At the HISS level, Al8CaCdO14 in C2, #5 (-0.75% uniaxial strain along [010]) shows a calculated bandgap of 6.24 eV.

At the GW (G0W0 from r2SCAN) level, Al8NP7 in P-4m2, #115 shows a calculated bandgap of 1.78 eV.

According to hybrid DFT (HSE06), Nb2S6Sr in C2/m, #12 has a calculated bandgap of 1.73 eV.

According to DFT (PBEsol), Bi4O7 in P-1, #2 has a calculated bandgap of 1.03 eV. Experiment gives it a band gap of 1.82 eV (powder, UV-vis diffuse reflectance).

At the evGW0@r2SCAN level, ordered Rb2Se0.5Te0.5 in R-3m, #166 (-1.2% biaxial strain in the (11-20) plane) shows a calculated bandgap of 3.63 eV.

According to hybrid DFT (HSE06), Cd3S5TeZn3 in P3m1, #156 has a calculated bandgap of 0.47 eV.

At the DFT (PBEsol) level, MgZnS2 in P3m1 (+1% uniaxial strain along [1-100]) shows a calculated bandgap of 2.34 eV.

At the DFT (PBEsol) level, K2HOCl in P21/m (+2% uniaxial strain along [001]) shows a calculated bandgap of 3.80 eV.

According to SCAN0, Mg2Zn2S3Te in R3m has a calculated bandgap of 2.17 eV.

At the evGW0@r2SCAN level, GeInNaO4 in I-4, #82 shows a calculated bandgap of 5.31 eV.

At the rev-vdW-DF2 level, Ag8Al in I4/mmm, #139 shows a calculated bandgap of 0.00 eV.

According to hybrid DFT (HSE06), thallous arsenate (Tl3AsO4) in P63, #173 has a calculated bandgap of 3.55 eV.